DFT results

Within GGA-PBE, the (1 1 0) facet of CsLiCrO4 (lithium cesium chromate) (space group F-43m) (8.7 Å film) (remark: doubtful) is found to have a calculated E_g (direct) of 2.084 eV.
beta-Ga2O3 (space group C2/m) was studied in HSE06@PBE, where its calculated widest DOS gap near the Fermi level E_F equals 4.093 eV and its calculated HOMO-LUMO gap equals 4.093 eV. As measured, it has a band gap of 4.9 eV (direct).
L12 LaPd3 (space group Pm-3m) was studied in GGA-PBEsol, where its volume per atom equals 17.9 Å³ per atom. Experiment gives LaPd3 (Pm-3m) a volume of 18.85 Å³/atom (diffraction).
a (0 0 1)-oriented C54-titanium disilicide surface (8.6 Å film) was studied in LDA, where its γ_surf equals 2.34 J/m2.
Within GGA-PBE, Ga4AlAs2Sb3 (space group P1) is found to have a volume per atom of 27.3 Å³ per atom.
As1 Ga1 In1 P1 (space group Pm) was studied in GGA-PBEsol, where its bulk elastic modulus equals 68 GPa.
Be4Si3GeAs4P4 (space group Cm) was studied in GGA-PBE, where its volumetric mass density equals 3.485 g/cm3, its mean nearest-neighbor separation equals 2.240 Å, its lattice parameter a equals 12.90 Å, its lattice constant b equals 7.469 Å, its unit-cell parameter c equals 7.450 Å and its ∠(a, c) of the conventional cell equals 125.1 degrees.
Within GGA-PBEsol, PdSi (space group P213) is found to have a volume per atom of 14.0 Å³ per atom. In the lab, PdSi (Pnma) shows a volume of 14.51 Å³/atom (diffraction).
Ag8 K3 Na1 S6 (space group Cm) was studied in PET-OMAD-S (machine-learned potential), where its bulk elastic modulus equals 35 GPa.
Within r²SCAN, a freestanding sheet of BP (boron monophosphide) (space group P63/mmc) (3 layers) is found to have a calculated E_g (direct) of 0.329 eV. Experimentally, BP (F-43m) has a smallest direct gap of 4.25 eV (film, photo- and electroreflectance).
a (10-10)-oriented wurtzite aluminium antimonide surface (space group P63mc) (3.8 Å film) was studied in GGA-PBEsol, where its γ_surf equals 0.50 J/m2.
beta-Ge3N4 (space group P63/m) was studied in LDA (remark: doubtful: it includes the strain energy of another functional's geometry), where its formation energy from the elements equals -0.37 eV atom⁻¹. In the lab, Ge3N4 (phase not stated) shows a formation enthalpy of -15.1 kcal/mol (298 K).